Simulation summary

Q: What does r²SCAN give for orthorhombic Ba4CuPdSi6 (space group Fmm2, no. 42)?
A: The volume is 25.5 Å³/atom.

Task: estimate the r2SCAN+D3(BJ) result for trigonal ordered InP0.5As0.25Sb0.25 (space group P3m1, no. 156).
Answer: volume 28.2 Å³/atom

Task: estimate the SevenNet-l3i5 (machine-learned potential) result for tetragonal manganese distannide (space group I4/mcm, no. 140) (+0.8% uniaxial strain parallel to [001]).
Answer: volume 19.9 Å³/atom
In experiments on unstrained MnSn2 (I4/mcm), the volume is 20.13 Å³/atom (diffraction).

Q: What does PET-OMAD-S+D3(BJ) (machine-learned potential) give for monoclinic BaGeAs2O8 (space group C2/m, no. 12) (biaxial ε∥ = +1.6%, (001) plane)?
A: The volume is 14.0 Å³/atom.

Task: estimate the PET-OMat-S (machine-learned potential) result for hexagonal LuAu2 (space group P6/mmm, no. 191).
Answer: volume 21.0 Å³/atom

Task: estimate the r²SCAN result for tetragonal NaLuRhSb (space group P-42m, no. 111).
Answer: volume 20.7 Å³/atom

Q: What does LDA give for tetragonal germanium(IV) bromide (space group I-42m, no. 121) (at a pressure of 3 GPa)?
A: The volume is 26.2 Å³/atom.
When GeBr4 (P21/c) at ambient pressure is measured, the volume is 34.68 Å³/atom (93 K, diffraction).

Task: estimate the PET-OMat-S (machine-learned potential) result for orthorhombic Co6HfTaTiSi6 (space group Fmm2, no. 42) (at a pressure of 15 GPa).
Answer: volume 12.1 Å³/atom

Task: estimate the HSE06+D3 result for C6H5NO2 (space group P-1) (at 1 GPa) (remark: doubtful: two programs disagree under rVV10).
Answer: volume 9.0 Å³/atom
Experiment gives C6H5NO2 (P-1) at ambient pressure a volume of 9.83 Å³/atom (293 K, diffraction).

Q: What does PET-MAD-S 1.6 (machine-learned potential) give for Ga3Al2As5 (space group I-4m2) (+1.5% uniaxial strain along [100])?
A: The volume is 23.0 Å³/atom.

Task: estimate the HSE result for hexagonal Ni3CuInBi (space group P-6m2, no. 187).
Answer: volume 14.8 Å³/atom

Task: estimate the r2SCAN-L result for rocksalt uranium arsenide.
Answer: volume 26.3 Å³/atom
Experiment gives UAs (Fm-3m) a volume of 23.96 Å³/atom (diffraction).

Q: What does GAM give for In3B2As5 (space group Imm2)?
A: The volume is 22.8 Å³/atom.

Task: estimate the vdW-DF2 result for In4AlP3Sb2 (space group I-4m2).
Answer: volume 31.3 Å³/atom

Q: What does HSE give for tetragonal Cu3BS4 (space group I-42m, no. 121)?
A: The volume is 15.9 Å³/atom.

Task: estimate the r²SCAN result for Hg3ZnS4 (space group Amm2) (Ima2 order).
Answer: volume 24.4 Å³/atom